Relaxed structures from a DFT study of Pt on Sb's site in Sb2Se3 (Pnma)

They can include metastable forms and reference structures, such as a clean host or a free molecule. Learned potentials proposed many of the starting structures, and made any amorphous part.

A periodic cell (PtSb47Se72, charge -1), relaxed in r2SCAN+rVV10:
120
Lattice="0 11.9659 11.609 0 11.9659 -11.609 -12.0115 0 11.609" pbc="T T T"
Se -0.701 10.974 -7.396
Se -0.697 14.933 -7.395
Sb -1.703 9.038 -5.495
Sb -1.735 12.955 -5.42
Sb -6.347 10.959 -3.811
Se -2.522 7.02 -3.564
Se -2.531 10.969 -3.607
Se -2.531 14.942 -3.605
Se -8.523 10.957 -2.239
Sb -0.376 11.004 -2.065
Sb -0.375 14.9 -2.065
Sb -0.375 7.075 -2.011
Sb -0.376 18.829 -2.004
Sb -0.17 3.106 -1.92
Se -5.349 8.963 -1.496
Se -5.38 12.961 -1.477
Se -5.351 16.953 -1.492
Se -1.517 5.074 -0.625
Se -1.54 9.036 -0.624
Se -1.526 12.956 -0.642
Se -1.541 16.869 -0.62
Se -1.52 20.831 -0.631
Sb -7.735 8.98 -0.426
Sb -7.77 12.955 -0.413
Sb -4.252 6.999 0.436
Sb -4.261 10.971 0.437
Sb -4.261 14.954 0.439
Sb -4.252 18.926 0.438
Se -10.493 10.648 0.595
Pt -10.979 12.953 1.204
Se -6.632 6.979 1.502
Se -6.654 10.969 1.49
Se -6.655 14.95 1.489
Se -3.476 12.958 2.248
Se -3.474 4.989 2.255
Se -3.469 8.985 2.254
Se -3.47 16.938 2.256
Se -3.477 20.932 2.254
Se -9.514 12.955 3.197
Se -9.555 8.897 3.516
Se -9.553 17.014 3.523
Sb -5.652 4.997 3.815
Sb -5.633 8.984 3.835
Sb -5.632 12.964 3.849
Sb -5.634 16.941 3.838
Sb -5.655 20.93 3.815
Se -0.663 7.056 4.402
Se -0.629 10.985 4.389
Se -0.626 14.927 4.387
Se -0.665 18.853 4.4
Sb -10.275 11.028 5.073
Sb -10.282 14.896 5.101
Se -4.476 2.996 5.17
Se -4.455 6.989 5.178
Se -4.44 10.974 5.2
Se -4.437 14.947 5.2
Se -4.458 18.934 5.179
Se -4.477 22.926 5.17
Sb -10.278 7.005 5.43
Sb -10.272 18.915 5.422
Sb -1.705 4.9 6.109
Sb -1.724 8.953 6.347
Sb -1.725 16.955 6.348
Se -7.527 4.988 6.448
Se -7.545 8.97 6.422
Se -7.561 12.957 6.409
Se -7.541 16.943 6.424
Se -7.527 20.927 6.449
Se -7.525 0.992 6.452
Sb -1.712 12.956 6.461
Se -11.348 9.043 7.211
Se -11.343 16.866 7.196
Se -11.391 12.955 7.265
Se -11.339 5.005 7.364
Sb -6.347 2.985 7.799
Sb -6.353 6.986 7.802
Sb -6.364 10.969 7.764
Sb -6.362 14.938 7.769
Sb -6.354 18.923 7.806
Se -2.516 6.915 8.04
Se -2.469 11.008 8.259
Se -2.466 14.906 8.259
Se -8.521 2.991 9.372
Se -8.527 6.988 9.362
Se -8.524 10.968 9.359
Se -8.524 14.946 9.358
Se -8.527 18.929 9.363
Sb -0.172 10.836 9.684
Se -5.348 8.974 10.119
Se -5.343 12.958 10.097
Se -5.347 16.942 10.118
Sb -7.723 12.955 11.149
Sb -7.739 4.97 11.184
Sb -7.734 8.964 11.161
Sb -7.733 16.946 11.161
Se -0.893 12.957 11.292
Sb -4.22 10.962 12.056
Sb -4.216 14.965 12.056
Se -10.491 3.294 12.209
Se -10.473 7.065 12.25
Se -10.477 18.846 12.247
Se -10.442 11.004 12.251
Se -10.44 14.908 12.252
Se -6.632 6.974 13.112
Se -6.598 10.965 13.1
Se -6.596 14.955 13.099
Sb -11.772 5.124 13.541
Sb -11.776 20.788 13.539
Sb -11.622 9.051 13.62
Sb -11.627 12.96 13.649
Sb -11.62 16.861 13.622
Se -3.434 12.961 13.859
Se -9.475 8.988 15.203
Se -9.469 12.952 15.22
Se -9.475 16.93 15.206
Sb -5.622 12.964 15.381
Sb -10.262 10.957 17.018
Sb -10.259 14.958 17.018
Se -11.341 8.938 18.979
Se -11.307 12.957 19.021

A periodic cell (PtSb47Se72, charge +2, atomic moments summing to 0.7 μB), relaxed in r2SCAN+rVV10:
120
Lattice="0 11.9659 11.609 0 11.9659 -11.609 -12.0115 0 11.609" pbc="T T T"
Se -0.469 14.597 -7.693
Se -0.468 11.052 -7.405
Sb -1.694 12.908 -5.461
Sb -1.797 8.952 -5.302
Sb -6.44 10.978 -3.812
Se -2.518 7.067 -3.579
Se -2.511 11.008 -3.597
Se -2.516 14.935 -3.57
Sb -0.28 3.26 -2.45
Se -8.601 10.959 -2.216
Sb -0.326 11.021 -2.018
Sb -0.326 14.951 -2.001
Sb -0.291 18.86 -1.991
Sb -0.326 7.111 -1.895
Se -5.404 8.978 -1.504
Se -5.467 12.963 -1.474
Se -5.428 16.941 -1.466
Se -1.512 5.082 -0.78
Se -1.585 9.097 -0.651
Se -1.555 12.989 -0.684
Se -1.538 16.918 -0.653
Se -1.507 20.858 -0.67
Sb -7.762 8.932 -0.415
Sb -7.84 12.933 -0.413
Sb -4.266 6.994 0.404
Sb -4.313 10.964 0.446
Sb -4.295 18.93 0.426
Sb -4.312 14.941 0.458
Se -10.732 10.984 0.867
Se -6.643 6.968 1.473
Se -6.687 10.961 1.516
Se -6.668 14.944 1.554
Se -3.464 4.99 2.215
Se -3.488 8.981 2.234
Se -3.483 12.951 2.237
Se -3.487 16.955 2.235
Se -3.477 20.949 2.228
Pt -11.726 12.678 2.457
Se -9.498 16.86 3.316
Se -9.52 8.932 3.486
Se -9.35 12.881 3.52
Sb -5.626 4.976 3.833
Sb -5.642 8.962 3.824
Sb -5.654 12.958 3.808
Sb -5.671 16.965 3.788
Sb -5.645 20.976 3.8
Se -0.641 6.913 4.088
Se -0.672 10.976 4.342
Se -0.686 14.968 4.326
Se -0.657 18.899 4.316
Se -4.471 2.983 5.189
Sb -10.21 7.022 5.224
Se -4.462 6.963 5.183
Se -4.46 10.942 5.19
Sb -10.138 14.864 5.155
Se -4.488 14.975 5.155
Se -4.487 18.966 5.158
Se -4.484 22.958 5.185
Sb -10.301 18.914 5.298
Sb -10.148 10.937 5.45
Sb -1.788 17.034 6.101
Sb -1.747 12.995 6.223
Sb -1.767 9.111 6.328
Se -7.601 1.001 6.42
Se -7.581 4.977 6.407
Sb -1.851 4.993 6.384
Se -7.54 8.949 6.425
Se -7.515 12.955 6.412
Se -7.581 16.97 6.378
Se -7.582 20.948 6.405
Se -11.387 16.901 7.141
Se -11.353 9.024 7.191
Se -11.314 12.978 7.197
Se -11.443 5.046 7.273
Sb -6.392 18.95 7.744
Sb -6.462 2.978 7.806
Sb -6.392 6.948 7.785
Sb -6.328 10.95 7.788
Sb -6.375 14.972 7.75
Se -2.579 14.984 7.992
Se -2.534 6.954 8.086
Se -2.414 10.985 8.152
Se -8.522 10.972 9.322
Se -8.536 14.966 9.323
Se -8.541 18.94 9.347
Se -8.627 2.999 9.399
Se -8.558 6.973 9.371
Sb -0.161 10.93 9.816
Se -5.334 12.975 10.029
Se -5.368 8.972 10.09
Se -5.344 16.96 10.09
Se -1.311 13.11 10.949
Sb -7.747 8.998 11.145
Sb -7.706 12.977 11.101
Sb -7.726 16.947 11.139
Sb -7.798 5.016 11.191
Sb -4.234 14.985 12.019
Se -11.466 2.1 12.112
Sb -4.24 10.966 12.05
Se -10.579 7.072 12.242
Se -10.458 11.048 12.181
Se -10.466 14.945 12.188
Se -10.477 18.901 12.185
Se -6.667 6.998 13.1
Se -6.62 10.984 13.069
Se -6.607 14.957 13.059
Sb -11.684 12.988 13.517
Sb -11.667 16.919 13.546
Sb -11.775 20.804 13.545
Sb -11.69 9.088 13.556
Sb -11.843 5.152 13.755
Se -3.449 12.964 13.839
Se -9.501 9.017 15.109
Se -9.52 12.986 15.126
Se -9.486 16.926 15.099
Sb -5.624 12.978 15.392
Sb -10.247 10.962 16.899
Sb -10.273 14.94 16.936
Se -11.321 8.857 18.774
Se -11.379 12.991 18.908

A periodic cell (PtSb23Se36, charge +1), relaxed in r2SCAN+rVV10:
60
Lattice="0 0 -11.609 0 -11.9659 0 -12.0115 0 0" pbc="T T T"
Sb -4.329 -8.958 -11.196
Sb -4.321 -0.944 -11.191
Sb -4.285 -4.954 -11.14
Se -10.463 -5.008 -11.023
Se -10.594 -9.199 -10.79
Se -10.624 -0.773 -10.817
Se -6.691 -8.945 -10.111
Se -6.674 -4.972 -10.126
Se -6.684 -0.987 -10.105
Sb -11.673 -2.916 -9.552
Sb -11.661 -7.053 -9.548
Se -3.504 -10.939 -9.39
Se -3.468 -6.962 -9.378
Se -3.459 -2.965 -9.378
Pt -11.458 -10.97 -9.253
Se -9.464 -6.952 -8.07
Se -9.461 -3.036 -8.089
Se -9.357 -10.966 -8.006
Sb -5.654 -10.917 -7.822
Sb -5.624 -6.94 -7.795
Sb -5.618 -2.933 -7.789
Se -0.401 -9.222 -7.652
Se -0.403 -0.749 -7.686
Se -0.643 -4.975 -7.279
Se -4.496 -8.944 -6.41
Se -4.474 -4.937 -6.422
Se -4.489 -0.92 -6.422
Sb -10.158 -1.034 -6.254
Sb -10.169 -8.971 -6.218
Sb -10.254 -4.997 -6.245
Sb -1.759 -10.948 -5.277
Sb -1.764 -6.883 -5.332
Sb -1.764 -3.029 -5.284
Se -7.634 -11 -5.199
Se -7.566 -6.997 -5.189
Se -7.556 -3.005 -5.196
Se -11.336 -10.979 -4.379
Se -11.355 -7.048 -4.43
Se -11.351 -2.914 -4.398
Sb -6.458 -8.991 -3.808
Sb -6.378 -5.003 -3.819
Sb -6.454 -1.016 -3.797
Se -2.424 -4.966 -3.568
Se -2.483 -8.97 -3.545
Se -2.49 -0.961 -3.513
Se -8.564 -4.971 -2.269
Se -8.634 -8.975 -2.236
Se -8.63 -0.984 -2.229
Sb -0.34 -9.01 -1.867
Sb -0.322 -0.921 -1.87
Sb -0.103 -4.965 -1.74
Se -5.439 -10.956 -1.47
Se -5.421 -6.971 -1.542
Se -5.424 -2.975 -1.531
Se -1.537 -6.928 -0.673
Se -1.517 -2.988 -0.661
Se -1.601 -10.944 -0.561
Sb -7.795 -6.965 -0.455
Sb -7.837 -10.967 -0.409
Sb -7.796 -3.001 -0.441

A periodic cell (PtSb23Se36, charge +3), relaxed in r2SCAN+rVV10 with forces of up to 0.18 eV/Å left:
60
Lattice="0 0 -11.609 0 -11.9659 0 -12.0115 0 0" pbc="T T T"
Sb -4.282 -8.919 -11.232
Sb -4.264 -4.916 -11.23
Sb -4.29 -0.941 -11.247
Se -10.551 -5.072 -10.887
Se -11.311 -0.369 -10.906
Se -10.633 -9.144 -10.606
Se -6.656 -4.967 -10.208
Se -6.631 -8.939 -10.144
Se -6.618 -0.947 -10.119
Se -3.372 -10.911 -9.458
Sb -11.819 -7.019 -9.535
Se -3.448 -2.973 -9.454
Se -3.455 -6.94 -9.433
Sb -11.99 -3.062 -9.393
Pt -11.706 -10.823 -9.032
Se -9.596 -2.884 -8.285
Se -9.507 -6.985 -8.093
Se -9.459 -10.959 -7.972
Sb -5.519 -10.91 -7.869
Sb -5.571 -6.958 -7.804
Sb -5.613 -2.929 -7.807
Se -0.558 -0.713 -7.565
Se -0.48 -9.123 -7.363
Se -0.676 -4.909 -7.369
Se -4.427 -0.958 -6.463
Se -4.412 -8.915 -6.412
Sb -10.223 -5.018 -6.424
Se -4.453 -4.913 -6.441
Sb -10.226 -1.002 -6.274
Sb -10.132 -8.891 -6.14
Se -7.611 -10.979 -5.345
Sb -1.755 -10.952 -5.27
Sb -1.939 -3.216 -5.263
Se -7.584 -3.002 -5.298
Se -7.536 -6.954 -5.232
Sb -1.78 -7.122 -5.044
Se -11.263 -6.932 -4.456
Se -11.46 -3.04 -4.446
Se -11.324 -11.027 -4.342
Sb -6.422 -8.957 -3.863
Sb -6.384 -4.953 -3.865
Sb -6.487 -0.989 -3.921
Se -2.521 -1.029 -3.526
Se -2.45 -5.116 -3.443
Se -2.333 -9.105 -3.307
Sb -0.139 -1.279 -2.467
Se -8.616 -8.975 -2.292
Se -8.566 -4.931 -2.263
Se -8.625 -0.971 -2.284
Se -5.426 -10.951 -1.558
Se -5.41 -6.987 -1.64
Sb -0.032 -5.097 -1.641
Se -5.409 -2.937 -1.553
Sb -0.013 -9.101 -1.542
Se -1.373 -3.05 -0.766
Se -1.475 -7.074 -0.568
Se -1.171 -11.332 -0.499
Sb -7.801 -10.949 -0.494
Sb -7.748 -6.949 -0.487
Sb -7.767 -2.985 -0.452

A periodic cell (PtSb23Se36, charge +3), relaxed in r2SCAN+rVV10 with forces of up to 0.16 eV/Å left:
60
Lattice="0 0 -11.609 0 -11.9659 0 -12.0115 0 0" pbc="T T T"
Sb -4.196 -8.896 -11.33
Sb -4.233 -1.093 -11.336
Sb -4.226 -4.99 -11.212
Se -10.392 -1.19 -11.144
Se -10.577 -5.023 -10.849
Se -11.777 -9.894 -10.724
Se -6.544 -0.957 -10.165
Se -6.489 -9.037 -10.137
Se -6.607 -4.994 -10.134
Sb -11.758 -2.875 -9.778
Se -3.069 -11 -9.425
Se -3.43 -6.985 -9.428
Sb -0.049 -6.856 -9.38
Se -3.423 -2.985 -9.446
Pt -0.555 -11.02 -8.712
Se -10.127 -11.017 -8.218
Se -9.652 -7.074 -8.208
Se -9.58 -2.902 -8.121
Sb -5.58 -2.952 -7.862
Sb -5.283 -10.947 -7.825
Sb -5.614 -6.971 -7.839
Se -0.719 -4.986 -7.358
Se -0.79 -9.018 -7.284
Se -0.811 -0.902 -7.126
Se -4.461 -4.969 -6.476
Se -4.393 -8.892 -6.38
Sb -10.265 -4.935 -6.43
Se -4.377 -1.038 -6.394
Sb -10.295 -9.03 -6.32
Sb -10.322 -1.039 -6.239
Se -7.547 -11.001 -5.404
Se -7.597 -6.986 -5.301
Sb -1.812 -6.825 -5.257
Se -7.555 -3.034 -5.264
Sb -1.872 -10.967 -5.065
Sb -1.875 -2.917 -5.014
Se -11.351 -6.969 -4.428
Se -11.346 -3.024 -4.409
Se -11.391 -10.901 -4.246
Sb -6.467 -9.014 -3.96
Sb -6.385 -5.016 -3.974
Sb -6.361 -0.994 -3.961
Se -2.502 -8.85 -3.399
Se -2.454 -4.993 -3.427
Se -2.49 -0.941 -3.289
Sb -0.099 -8.772 -2.363
Se -8.581 -8.958 -2.269
Se -8.497 -0.983 -2.32
Se -8.482 -4.999 -2.232
Sb -11.948 -1.066 -1.793
Sb -0.047 -4.968 -1.656
Se -5.337 -10.957 -1.609
Se -5.275 -2.967 -1.554
Se -5.328 -7.006 -1.5
Se -1.24 -10.773 -0.715
Se -1.481 -2.969 -0.684
Se -1.407 -6.911 -0.648
Sb -7.69 -10.964 -0.505
Sb -7.711 -2.934 -0.492
Sb -7.708 -6.968 -0.428

A periodic cell (PtSb23Se36, charge +3), relaxed in r2SCAN+rVV10 with forces of up to 0.11 eV/Å left:
60
Lattice="0 0 -11.609 0 -11.9659 0 -12.0115 0 0" pbc="T T T"
Se -1.205 -10.859 -11.471
Sb -4.271 -8.962 -11.157
Sb -4.267 -4.947 -11.242
Sb -4.225 -0.943 -11.229
Se -10.408 -5.048 -10.948
Se -10.523 -8.96 -10.711
Se -10.244 -0.628 -10.524
Se -6.621 -4.967 -10.151
Se -6.584 -0.972 -10.184
Se -6.642 -8.924 -10.095
Sb -11.849 -6.895 -9.577
Pt -11.623 -10.827 -9.44
Se -3.438 -6.958 -9.394
Se -3.418 -2.951 -9.435
Sb -11.754 -2.883 -9.394
Se -3.55 -10.946 -9.338
Se -9.325 -11.503 -8.597
Se -9.584 -6.872 -8.08
Se -9.513 -3.064 -8.044
Sb -5.614 -6.952 -7.857
Se -0.567 -0.683 -7.851
Sb -5.708 -10.927 -7.813
Se -0.647 -9.187 -7.828
Sb -5.587 -2.938 -7.826
Se -0.72 -4.839 -7.266
Sb -10.46 -8.927 -6.387
Se -4.56 -8.946 -6.396
Se -4.456 -4.904 -6.428
Se -4.518 -0.921 -6.399
Sb -10.256 -5.024 -6.277
Sb -10.374 -0.989 -6.304
Se -7.612 -6.967 -5.258
Sb -1.958 -3.289 -5.333
Se -7.609 -3.018 -5.268
Se -7.743 -11.004 -5.244
Sb -2.01 -10.954 -5.109
Sb -1.876 -7.193 -5.113
Se -11.296 -7.229 -4.557
Se -11.478 -10.98 -4.503
Se -11.502 -2.834 -4.368
Sb -6.521 -8.996 -3.888
Sb -6.398 -4.998 -3.898
Sb -6.509 -0.983 -3.926
Se -2.355 -5.177 -3.523
Se -2.487 -9.065 -3.297
Se -2.595 -0.895 -3.328
Se -8.667 -8.947 -2.252
Se -8.54 -4.959 -2.279
Sb -0.208 -1.123 -2.327
Se -8.641 -0.994 -2.234
Se -5.364 -10.933 -1.582
Se -5.366 -6.985 -1.575
Sb -11.877 -5.056 -1.611
Se -5.362 -2.962 -1.533
Sb -0.038 -9.072 -1.426
Se -1.298 -3.032 -0.776
Se -1.439 -6.947 -0.59
Sb -7.723 -10.955 -0.526
Sb -7.726 -6.952 -0.481
Sb -7.733 -2.997 -0.47

A periodic cell (PtSb47Se72, charge -3), relaxed in r2SCAN+rVV10:
120
Lattice="0 11.9659 11.609 0 11.9659 -11.609 -12.0115 0 11.609" pbc="T T T"
Se -0.683 10.972 -7.275
Se -0.679 14.946 -7.271
Sb -1.725 9.036 -5.443
Sb -1.735 12.965 -5.397
Sb -6.341 10.971 -3.767
Se -2.571 6.953 -3.556
Se -2.524 10.958 -3.575
Se -2.52 14.964 -3.573
Se -8.55 10.926 -2.288
Sb -0.412 6.98 -2.032
Sb -0.358 10.951 -2.036
Sb -0.354 14.955 -2.033
Sb -0.41 18.929 -2.026
Sb -0.355 2.954 -1.852
Se -5.36 8.953 -1.554
Se -5.17 12.965 -1.642
Se -5.36 16.973 -1.558
Se -1.58 4.975 -0.605
Se -1.548 8.979 -0.639
Se -1.47 12.961 -0.618
Se -1.545 16.938 -0.635
Se -1.58 20.948 -0.611
Sb -7.779 8.988 -0.476
Sb -7.974 12.952 -0.404
Sb -4.334 11.05 0.263
Sb -4.331 14.887 0.267
Se -10.444 10.609 0.351
Sb -4.265 18.921 0.449
Sb -4.252 7.016 0.45
Pt -10.186 12.956 0.887
Se -6.678 10.959 1.427
Se -6.678 14.959 1.428
Se -6.637 6.969 1.495
Se -3.482 8.99 2.205
Se -3.538 12.964 2.156
Se -3.48 16.937 2.203
Se -3.481 4.991 2.251
Se -3.482 20.938 2.251
Se -9.626 12.958 3.416
Se -9.511 8.987 3.539
Se -9.507 16.933 3.546
Sb -5.627 16.952 3.75
Sb -5.653 5.009 3.816
Sb -5.631 8.991 3.751
Sb -5.692 12.975 3.751
Sb -5.655 20.939 3.811
Se -0.646 6.989 4.339
Se -0.645 10.968 4.322
Se -0.643 14.951 4.315
Se -0.649 18.93 4.335
Se -4.49 11.002 5.13
Se -4.484 14.938 5.129
Se -4.466 3.002 5.172
Se -4.482 7.008 5.168
Sb -10.246 11.059 5.233
Sb -10.241 14.855 5.237
Se -4.48 18.936 5.161
Se -4.465 22.941 5.169
Sb -10.299 6.991 5.41
Sb -10.297 18.926 5.416
Sb -1.717 4.922 6.169
Sb -1.782 8.983 6.315
Sb -1.777 12.96 6.31
Sb -1.781 16.936 6.302
Se -7.525 4.972 6.434
Se -7.563 8.984 6.407
Se -7.551 12.958 6.411
Se -7.56 16.918 6.409
Se -7.521 20.931 6.429
Se -7.518 0.988 6.463
Se -11.388 4.968 7.316
Se -11.405 8.946 7.323
Se -11.39 12.958 7.316
Se -11.397 16.968 7.32
Sb -6.363 10.953 7.749
Sb -6.34 2.963 7.845
Sb -6.394 6.978 7.777
Sb -6.356 14.948 7.759
Sb -6.389 18.919 7.769
Se -2.574 6.998 8.06
Se -2.562 10.984 8.085
Se -2.559 14.941 8.084
Se -8.55 3.023 9.323
Se -8.573 7.001 9.332
Se -8.534 10.975 9.343
Se -8.53 14.943 9.345
Se -8.567 18.915 9.329
Sb -0.349 10.99 9.751
Se -5.383 8.977 10.106
Se -5.365 12.962 10.121
Se -5.381 16.946 10.103
Sb -7.781 4.949 11.138
Sb -7.764 8.965 11.141
Sb -7.758 16.943 11.144
Sb -7.756 12.954 11.153
Se -1.476 12.957 11.154
Se -10.432 3.341 11.962
Sb -4.265 14.965 12.049
Sb -4.263 10.97 12.052
Se -10.503 6.995 12.265
Se -10.457 10.958 12.254
Se -10.45 14.953 12.257
Se -10.499 18.923 12.263
Se -6.648 6.985 13.11
Se -6.651 10.968 13.104
Se -6.654 14.955 13.104
Sb -11.689 5.009 13.599
Sb -11.646 8.992 13.622
Sb -11.641 12.962 13.608
Sb -11.642 16.933 13.62
Sb -11.696 20.918 13.598
Se -3.495 12.968 13.855
Se -9.495 8.962 15.199
Se -9.481 12.957 15.19
Se -9.491 16.959 15.198
Sb -5.649 12.975 15.423
Sb -10.295 10.975 17.001
Sb -10.295 14.947 17.001
Se -11.39 8.987 18.936
Se -11.377 12.962 18.903

A periodic cell (PtSb23Se36, charge -3), relaxed in r2SCAN+rVV10 with forces of up to 0.12 eV/Å left:
60
Lattice="0 0 -11.609 0 -11.9659 0 -12.0115 0 0" pbc="T T T"
Sb -4.31 -4.947 -11.24
Se -10.227 -1.565 -11.243
Sb -4.238 -1.007 -11.165
Se -10.42 -8.93 -11.05
Sb -4.221 -8.939 -11.114
Se -10.44 -5.253 -11.101
Se -6.658 -8.984 -10.085
Se -6.653 -5.02 -10.102
Se -6.644 -1.026 -10.128
Pt -11.446 -10.816 -9.893
Sb -11.744 -7.066 -9.795
Sb -11.693 -3.121 -9.819
Se -3.495 -3.005 -9.363
Se -3.544 -10.951 -9.323
Se -3.481 -6.991 -9.331
Se -0.552 -0.564 -8.536
Se -9.642 -10.828 -8.251
Se -9.557 -3.139 -8.08
Se -9.587 -6.999 -8.01
Sb -5.739 -10.937 -7.826
Sb -5.661 -6.926 -7.784
Sb -5.653 -2.968 -7.743
Se -0.768 -8.909 -7.112
Se -0.721 -4.887 -7.053
Sb -10.858 -1.121 -6.58
Se -4.526 -8.974 -6.426
Se -4.431 -4.958 -6.426
Se -4.467 -0.961 -6.449
Sb -10.33 -9.104 -6.333
Sb -10.261 -5.059 -6.277
Sb -1.361 -2.597 -5.403
Se -7.588 -11.063 -5.176
Sb -1.816 -10.858 -5.155
Sb -1.772 -6.883 -5.247
Se -7.483 -3.03 -5.161
Se -7.527 -7.014 -5.15
Se -11.382 -11.087 -4.4
Se -11.424 -6.977 -4.154
Sb -6.379 -9.048 -3.876
Se -11.32 -3.089 -3.872
Sb -6.259 -1.041 -3.864
Sb -6.305 -5.018 -3.759
Se -2.593 -4.922 -3.481
Se -2.534 -9.034 -3.37
Se -2.457 -0.866 -3.33
Se -8.536 -8.996 -2.257
Se -8.536 -5.006 -2.274
Se -8.446 -1.004 -2.283
Sb -0.402 -4.997 -2.125
Sb -0.262 -9.039 -1.793
Sb -0.189 -1.047 -1.841
Se -5.346 -10.971 -1.49
Se -5.354 -6.981 -1.507
Se -5.262 -3.005 -1.538
Se -1.512 -2.93 -0.554
Se -1.582 -7.198 -0.515
Sb -7.809 -2.946 -0.467
Sb -7.713 -10.962 -0.435
Sb -7.766 -6.967 -0.447
Se -1.158 -10.987 -0.091

A periodic cell (PtSb23Se36, charge -3), relaxed in r2SCAN+rVV10 with forces of up to 0.13 eV/Å left:
60
Lattice="0 0 -11.609 0 -11.9659 0 -12.0115 0 0" pbc="T T T"
Se -10.17 -9.095 -11.394
Sb -4.231 -9.064 -11.281
Sb -4.293 -1.031 -11.281
Sb -4.317 -5.029 -11.238
Se -10.315 -1.373 -11.192
Se -10.458 -5.221 -10.967
Se -6.659 -9.03 -10.218
Se -6.667 -1.065 -10.174
Se -6.661 -5.04 -10.101
Sb -11.557 -3.09 -9.786
Sb -0.114 -6.86 -9.612
Se -3.507 -11.014 -9.432
Se -3.508 -7.052 -9.416
Se -3.461 -3.034 -9.421
Pt -11.336 -9.255 -9.317
Se -9.716 -10.914 -8.203
Se -9.532 -2.979 -8.01
Sb -5.67 -10.969 -7.863
Se -9.69 -6.803 -7.929
Sb -5.61 -2.999 -7.865
Sb -5.657 -6.945 -7.82
Se -0.705 -9.056 -7.222
Se -0.78 -0.985 -7.172
Se -0.713 -4.848 -6.985
Se -4.452 -8.995 -6.51
Se -4.435 -4.998 -6.47
Se -4.462 -0.967 -6.493
Sb -10.349 -0.873 -6.371
Sb -10.273 -8.949 -6.323
Sb -10.285 -4.94 -6.088
Sb -1.735 -2.886 -5.293
Se -7.49 -11.04 -5.207
Sb -1.778 -10.956 -5.151
Se -7.468 -7.087 -5.208
Sb -1.77 -6.927 -5.166
Se -7.492 -3.062 -5.214
Se -11.367 -10.966 -4.196
Se -11.353 -6.975 -4.221
Se -11.444 -2.89 -4.083
Sb -6.191 -9.058 -3.932
Sb -6.389 -5.045 -3.77
Sb -6.315 -1.081 -3.846
Se -2.523 -8.942 -3.394
Se -2.517 -5.016 -3.42
Se -2.579 -0.879 -3.361
Se -8.408 -9.016 -2.385
Se -8.616 -5.039 -2.32
Se -8.533 -1.04 -2.341
Sb -0.274 -4.963 -1.96
Sb -0.322 -0.953 -1.879
Sb -0.205 -9.06 -1.78
Se -5.349 -6.998 -1.559
Se -5.376 -3.048 -1.569
Se -5.33 -11.031 -1.537
Se -1.534 -3.02 -0.601
Sb -7.824 -10.908 -0.471
Sb -7.818 -7.073 -0.503
Se -1.476 -6.995 -0.531
Sb -7.882 -2.923 -0.483
Se -1.333 -10.92 -0.303

A periodic cell (PtSb23Se36, charge +3), relaxed in HSE06 with forces of up to 0.10 eV/Å left:
60
Lattice="0 0 -11.609 0 -11.9659 0 -12.0115 0 0" pbc="T T T"
Sb -4.292 -8.964 -11.228
Sb -4.275 -4.96 -11.234
Sb -4.284 -0.98 -11.231
Se -11.169 -9.639 -10.854
Se -10.584 -5.035 -10.879
Se -10.686 -0.865 -10.591
Se -6.625 -4.97 -10.182
Se -6.606 -0.989 -10.154
Se -6.597 -8.96 -10.119
Sb -11.801 -2.977 -9.583
Se -3.411 -10.958 -9.458
Sb -11.957 -6.97 -9.457
Se -3.471 -6.951 -9.46
Se -3.45 -2.973 -9.466
Pt -11.647 -11.164 -9.011
Se -9.612 -7.081 -8.177
Se -9.565 -3.066 -8.075
Se -9.456 -11.048 -7.919
Sb -5.517 -10.927 -7.864
Sb -5.562 -6.953 -7.81
Sb -5.53 -2.932 -7.824
Se -0.489 -9.311 -7.529
Se -0.433 -0.872 -7.378
Se -0.69 -5.036 -7.314
Se -4.452 -8.937 -6.444
Sb -10.237 -5.08 -6.421
Se -4.456 -4.946 -6.438
Se -4.437 -0.951 -6.429
Sb -10.213 -9.03 -6.22
Sb -10.127 -1.15 -6.153
Sb -1.735 -10.962 -5.362
Se -7.623 -10.989 -5.275
Sb -1.892 -6.787 -5.344
Se -7.59 -6.986 -5.242
Se -7.565 -3.025 -5.22
Sb -1.812 -2.982 -5.133
Se -11.453 -7.004 -4.522
Se -11.358 -10.963 -4.332
Se -11.358 -2.955 -4.304
Sb -6.531 -8.992 -3.845
Sb -6.455 -5.017 -3.827
Sb -6.506 -1.017 -3.843
Se -2.497 -8.981 -3.584
Se -2.416 -4.941 -3.496
Se -2.402 -0.908 -3.425
Sb -0.226 -8.696 -2.374
Se -8.624 -8.972 -2.229
Se -8.561 -4.985 -2.21
Se -8.605 -0.975 -2.217
Sb -0.085 -1.026 -2.128
Sb -0.06 -4.932 -1.655
Se -5.426 -2.958 -1.552
Se -5.44 -10.952 -1.538
Se -5.42 -6.985 -1.544
Se -1.455 -6.901 -0.724
Se -1.384 -2.918 -0.678
Sb -7.768 -10.967 -0.459
Se -0.95 -10.55 -0.463
Sb -7.738 -6.951 -0.449
Sb -7.732 -2.998 -0.416
